Calculated properties

Compound	Space group	Case	measured	Method	Remark	Result
La3BaP3S	No. 187	-	-	GGA-PBE	-	ΔEf -1.42 eV/atom
Tl2PbSnI6	P4/mmm	on the lattice of Cs2PbSnI6	-	GGA-PBE	-	average nearest-neighbour interatomic distance 3.375 angstrom; average Tl-site bond length (12 nearest neighbors) 4.502 angstrom
SbTlSe2	No. 166	-	-	GGA-PBEsol	-	ΔEf -0.34 eV/atom
Al4PAs3	Pmm2	+3% biaxial strain in the (001) plane, other dimensions held	-	HSE06@PBE	-	computed Eg (direct) 2.010 eV
CuAu-I ordered InGaAs2	P-4m2	-	-	r²SCAN	-	V/N 25.5 Å3/atom
HfNBr	-	atomically thin sheet	-	GGA-PBEsol	-	E_vac − E_VBM 6.07 eV
Ge3Si	P-3m1	+0.8% uniaxial strain along [0001]	-	GGA-PBE	-	V/N 23.1 Å3/atom
PdCoPt	No. 107	-	-	MACE-MPA-0 (machine-learned potential)	without LO-TO splitting	highest Γ-point phonon frequency 215 1/cm
Hg2CoHf3Y3	No. 38	-	-	r²SCAN	doubtful: it includes the strain energy of another functional's geometry	ΔEf -0.20 eV/atom
Pb2MgSSe2	Immm	+2% biaxial strain in the (010) plane	-	GGA-PBE	-	V/N 27.6 Å3/atom
HgPbSeTe	No. 186	-	-	PET-OMAD-S+D3(BJ) (machine-learned potential)	-	B0 25 GPa
Nb2ZrN3	No. 164	-	-	PW91	-	ΔEf -1.29 eV/atom
Zn3Ge2	No. 127	-	-	MACE-MPA-0 (machine-learned potential)	-	lowest optical-branch frequency at the BZ center (negative for an imaginary mode) -45.78 1/cm
Bi2Sr2CdCu2O8	I4/mmm	-	-	LDA	-	ΔEf -1.79 eV/atom
ordered HfS0.5Se1.5	No. 164	ordered P-3m1 structure with 25% unlike-atom pairs	-	PBE+D3(BJ)	-	V/N 23.5 Å3/atom
GeSiO4	P2	-1.5% uniaxial strain along [001]	-	PET-OMAD-S (machine-learned potential)	-	V/N 13.1 Å3/atom
Al2Mo	No. 141	-	-	PET-OMAD-S (machine-learned potential)	without LO-TO splitting	highest Γ-point phonon frequency 387 1/cm
Bi2Au	No. 225	-	-	SevenNet-0 (machine-learned potential)	-	aggregate compressional wave velocity VP 2.616 km/s; vt (polycrystal) 0.909 km/s; elastic-constant Debye temperature TD 99.57 K
NbNaS2	No. 194	-	volume 17.81 Å³/atom (diffraction)	r²SCAN	-	V/N 17.9 Å3/atom
Y3Si6N11	No. 100	ε_biax = -1.5% in the (110) plane	-	GGA-PBEsol	-	orientationally averaged effective hole mass (harmonic average) 1.521 m_e; energy difference ΔE with respect to the unstrained lattice 6.069 meV per atom; mean in-plane stress (negative in compression) -5.370 GPa
NiFe	No. 166	lattice fixed to that of FePd	unstrained NiFe (alloy, Fm-3m): ordered moment 2.6 μB (for Fe, neutron diffuse scattering)	revTPSS	-	density of states within about 0.2 eV of the Fermi energy 1.352 states/eV per atom; avg. Fermi velocity vF 2.733 10⁵ m/s; spin polarization near the Fermi level -75.02 %; largest local spin magnetic moment μ_spin 2.949 μB
InAlO3	R32	-	-	PBE0	-	computed Eg (direct) 4.967 eV
grattarolaite (Fe3PO7)	No. 160	ε_biax = +1.2% in the (0001) plane	-	GGA-PBE	not the ground state	magnetic moment 1.36 Bohr magnetons per atom
ordered Ba0.5Sr0.5HfO3	No. 38	-	-	SevenNet-l3i5 (machine-learned potential)	-	ΔEf -3.38 eV/atom